First-principles data

Compound; Symmetry; Case; Functional; Remark; Result; experimental value
trigonal PbSiCSn; P3m1, #156; -; LDA; -; density of states at the Fermi level 0.321 states/eV per atom; -
rhombohedral Cu3NaO2; R-3m, #166; -; SevenNet-0 (machine-learned potential); without LO-TO splitting; highest zone-center phonon 632 cm⁻¹; -
K3NiSi4; Pmmn; -; PBE; -; largest spin moment on one atom 0.080 μB; -
NaLiSc2S4; P4/mmm; -; AM05; -; volume 18 Å³ per atom; -
GaTaO4; Cmc21; +2% biaxial strain in the (010) plane; PET-OMat-S (machine-learned potential); -; "energy relative to the unstrained cell 5.372 meV/atom; mean in-plane stress, positive in tension 3.240 GPa"; -
A15 AuTi3; -; biaxially strained by -1% in the (001) plane; PET-MAD-S 1.6 (machine-learned potential); -; "energy relative to the unstrained cell 2.873 meV/atom; mean in-plane stress, positive in tension -2.785 GPa"; -
Li3TaSe2Te2; Cmm2; -; HSE03; -; theoretical smallest direct gap 2.908 eV; -
cubic WO3; -; -; PBEsol; -; bulk modulus 247 GPa; WO3 (P21/c): bulk modulus = 27 GPa
orthorhombic ZrVGe2; Cmmm, #65; at p = 5 GPa; r2SCAN; -; "lattice constant a 3.675 Å; lattice constant b 4.658 Å; lattice constant c 7.498 Å; density 7.438 g/cm³; mean distance to the nearest neighbour 2.569 Å; mean distance from the V site to its 4 nearest neighbours 2.511 Å"; -
monoclinic AlB2N3; C2/m, #12; -; rev-vdW-DF2; -; volume 10 Å³ per atom; -
monoclinic Ge5Si3; Cm, #8; biaxially strained by +1% in the (001) plane; r2SCAN; -; "longest distance from Si to its first shell of neighbours 2.424 Å; strain normal to the (001) plane -0.575 %"; -
Ga3ScO6; R3; -; GFN1-xTB (tight binding); -; "shear modulus (Hill average) 44.18 GPa; Young's modulus (Hill average) 118.8 GPa; elastic constant C11 223.8 GPa; elastic constant C12 104.7 GPa; elastic constant C13 69.96 GPa; elastic constant C33 209.8 GPa"; -
orthorhombic Al3Ga3NAs5; Pmm2, #25; biaxially strained by -0.8% in the (001) plane; PBE; -; "lattice constant a 3.901 Å; lattice constant b 3.901 Å; lattice constant c 16.65 Å; density 4.448 g/cm³; mean distance to the nearest neighbour 2.374 Å; shortest distance from Ga to its first shell of neighbours 2.163 Å"; -
orthorhombic Al4NiCo2Mn; Cmmm, #65; ordering with Cmmm symmetry, 71% of pairs unlike; WC; doubtful: it includes the strain energy of another functional's geometry; energy relative to the Pmmm order 10.21 meV/atom; -
orthorhombic TiHfSrBaO6; Pmm2, #25; (001)-plane biaxial strain: -4.5%, cell clamped out of plane; LDA; -; "energy relative to the unstrained cell 87.63 meV/atom; mean in-plane stress, positive in tension -26.49 GPa"; -
tetragonal GaIn3Se4; I-42m, #121; using the In3GaTe4 cell parameters; PBE; without LO-TO splitting; highest zone-center phonon 223 cm⁻¹; -
tetragonal SnHfSr2O6; P4/m, #83; biaxially strained by +1% in the (001) plane; PBEsol; -; volume 14 Å³ per atom; -
ScB2N3; R32; on the lattice of AlB2N3; rVV10; -; "mean distance to the nearest neighbour 1.578 Å; mean distance from the Sc site to its 3 nearest neighbours 1.939 Å"; -
rhombohedral InScLu2N4; R3m, #160; -; PBE; -; electron effective mass 0.38 electron masses; -
orthorhombic Al2SiO5; Cmcm, #63; -; PBE; -; volume 10 Å³ per atom; Al2SiO5 (P-1): volume = 9.19 Å³/atom (diffraction)
trigonal Pb2GeSe3; P-3m1, #164; biaxially strained by +1% in the (10-10) plane; PBE; doubtful: the gap is so narrow that the bands may be crossed or inverted; theoretical smallest direct gap 0.205 eV; -
hexagonal MoNbSe4; P-6m2, #187; at p = 6 GPa; PBE; -; theoretical band gap 0.0 eV; -
monoclinic TiZrSiGe; Pm, #6; -; PBE; doubtful: it includes the strain energy of another functional's geometry; formation energy -0.5 eV per atom; -
tetragonal AlTaN; P4/nmm, #129; -; PBEsol; -; formation energy -0.7 eV per atom; -